Simulation summary

Calculations on LuNiC2 (space group Amm2) with revPBE yield a longitudinal velocity of sound of 5.58 km s⁻¹, a transverse sound velocity vt of 3.24 km s⁻¹ and a T_Debye of 464 K. In experiments on LuNiC2 (monoclinic CDW superstructure, Cm), the Debye temperature is 500 K (single crystal, calorimetric, low temperature specific heat).
Calculations on B1 KBr with rev-vdW-DF2 yield a longitudinal velocity of sound of 3.15 km s⁻¹, a transverse sound velocity vt of 1.77 km s⁻¹ and a T_Debye of 170 K. When it is measured, the longitudinal speed of sound is 3.075 km/s (isotropic speed), the transverse speed of sound is 1.685 km/s (NaCl structure, polycrystal, derived from elastic constants and density, VRH average) and the Debye temperature is 177 K (representative value).
Calculations on rhombohedral S (space group R3̄, no. 148) with PBE+D3 yield a longitudinal velocity of sound of 3.22 km s⁻¹, a transverse sound velocity vt of 1.96 km s⁻¹ and a T_Debye of 221 K. Measurements on S (orthorhombic, Fddd) find a Debye temperature of 165 K (0 to 10 K, calorimetric).
Calculations on marcasite CrSb₂ with LDA yield a longitudinal velocity of sound of 4.63 km s⁻¹, a transverse sound velocity vt of 2.69 km s⁻¹ and a T_Debye of 318 K. In experiments on it, the Debye temperature is 291.1 K (single crystal, calorimetric, T^3 fit of low-temperature heat capacity).
With LDA, we obtain for tetragonal BaMn₂As₂ (space group I4/mmm, no. 139) a longitudinal velocity of sound of 4.57 km s⁻¹, a transverse sound velocity vt of 2.45 km s⁻¹ and a T_Debye of 302 K. As measured, it has a Debye temperature of 246 K (tetragonal ThCr2Si2-type, calorimetric, low-temperature heat capacity).
With rVV10, we obtain for Hf2InC MAX phase (space group P63/mmc) a longitudinal velocity of sound of 4.75 km s⁻¹, a transverse sound velocity vt of 2.85 km s⁻¹ and a T_Debye of 358 K. In the lab, it shows a Debye temperature of 330 K (211 MAX phase, calorimetric).
Calculations on bcc Nb with revPBE+D3 yield a longitudinal velocity of sound of 5.05 km s⁻¹, a transverse sound velocity vt of 1.89 km s⁻¹ and a T_Debye of 241 K. When it is measured, the longitudinal speed of sound is 4900 m/s (bcc), the transverse speed of sound is 2.039 km/s (bcc, polycrystal, textured, <110> along BD) and the Debye temperature is 277 K (calorimetric, low-temperature specific heat).
With r2SCAN, we obtain for double perovskite Ba₂NiWO₆ a longitudinal velocity of sound of 5.67 km s⁻¹, a transverse sound velocity vt of 3.15 km s⁻¹ and a T_Debye of 440 K.